Computed values

[PBEsol] SrCu2Ge2 (space group I4/mmm): intrinsic (phonon-limited) resistivity along the easy transport direction at 300 K = 7.67 uOhm cm, ρ_max/ρ_min over crystal directions = 1.80, phonon-limited electrical resistivity at 77 K from the Ziman formula = 1.93 uOhm cm, relative temperature coefficient of the electron-phonon resistivity, d(ln ρ)/dT, at 300 K = 0.355 % per K, electron mean free time in the Drude model at 300 K = 13.2 fs, plasma frequency (PBEsol) = 5.84 eV
[r2SCAN] KH2PO3S (space group Cm): atomic volume = 14.4 Å3/atom; vs experimental value: volume = 14.40 Å³/atom (293 K, diffraction)
[r2SCAN] Lu2PtZn (space group Fm-3m): ρ(300 K) for 8 nm × 8 nm wire from r2SCAN = 33.8 uOhm cm
[r2SCAN+rVV10] K2GeAs2 (space group Ibam) (remark: without LO-TO splitting): maximum zone-center phonon frequency (no LO-TO splitting) = 276 1/cm
[crystal optics for second-harmonic generation (r2SCAN+rVV10's bands, shifted to HSE06's gap)] defect chalcopyrite CdAl2Te4 (space group I-4), wavelength: 2090: refractive-index anisotropy at 2090 nm = 0.008
[r2SCAN] Bi2InTe4I (space group C2/m): atomic volume = 35.8 Å3/atom
[r2SCAN] TiNbMo4 (space group P4/mmm): lowest principal value of ρ_e-ph at 300 K from the r2SCAN functional = 5.79 uOhm cm, ρ_max/ρ_min over crystal directions in r2SCAN = 1.98, phonon-limited resistivity at 77 K from the Ziman formula (r2SCAN) = 0.75 uOhm cm, temperature coefficient of the phonon-limited resistivity at 300 K in r2SCAN = 0.383 % per K, electron transport lifetime τ_tr at 300 K (Drude model, r2SCAN) = 16.8 fs, unscreened plasma frequency ω_p from the r²SCAN functional = 6.47 eV
[r2SCAN] GaAl4N5 (space group P3m1): total magnetic moment per atom = 0.00 Bohr magnetons per atom
[HSE06] HgNbO3 (space group C2/m): theoretical minimum direct band gap = 4.04 eV, mass per unit volume = 6.28 g/cm^3, energy relative to competing phases = 20 meV per atom
[r2SCAN+rVV10] AgFeSe2 (space group Pmc21): total magnetic moment per atom = 0.00 Bohr magnetons per atom
[HSE06] K2Ti3O7 (space group Aem2): theoretical minimum direct band gap = 5.35 eV
[r2SCAN] Sr7Ti9P4O16 (space group P4/mmm): ω_p,min over all directions = 0.35 eV, free-carrier plasma frequency along the direction where it is highest = 2.51 eV, square root of the Fermi-surface average of v_F² = 2.71 10⁵ m/s, product of bulk resistivity and electron mean free path = 34.2 10⁻¹⁶ Ω m², resistivity times electron mean free path along the axis where the product is smallest = 23.3 10⁻¹⁶ Ω m², ρλ figure of merit along the least favorable axis = 589.1 10⁻¹⁶ Ω m²
[r2SCAN] K2S2O7 (space group C2): mass per unit volume = 2.33 g/cm^3, energy relative to competing phases = 23 meV per atom, crystal binding energy relative to isolated atoms = 4.28 eV atom⁻¹; vs experimental value: K2S2O7 (C2/c): density = 2.512 g/cm³ (298 K)
[r2SCAN+rVV10] CsKAu2S2 (space group Amm2): mass per unit volume = 5.87 g/cm^3, energy relative to competing phases = 20 meV per atom, crystal binding energy relative to isolated atoms = 3.43 eV atom⁻¹
[r2SCAN] brannerite-type ZnV2O6 (space group C2/m): electronic dielectric constant = 5.62
[r2SCAN+rVV10] AgHgScI6 (space group P312): atomic volume = 35.5 Å3/atom
[r2SCAN] Sr4IrPt3P4 (space group R3): atomic volume = 21.7 Å3/atom
[rev-vdW-DF2] GaGeTe (space group R-3m): ΔE_f = -0.22 eV atom⁻¹
[r2SCANh] SrMg2Cl6 (space group P-31m): atomic volume = 25.3 Å3/atom
[r2SCAN] TlAuTe (space group P213): total magnetic moment per atom = 0.00 Bohr magnetons per atom
[r2SCAN+rVV10] CuGa2Se3I (space group Cm): total magnetic moment per atom = 0.00 Bohr magnetons per atom
[r2SCAN] NaCu4P2 (space group R-3m): G-modulus = 31 GPa, Young's modulus E = 82 GPa
[r2SCAN] LiNiAl2 (space group Fm-3m): ρ(300 K) = 4.9 uOhm cm
[r2SCAN] perovskite CsCdF3: electronic dielectric constant = 2.51, frequency of the lowest Γ-point optical mode = 84 1/cm, maximum phonon frequency ω_max at Γ (with NAC) = 428 1/cm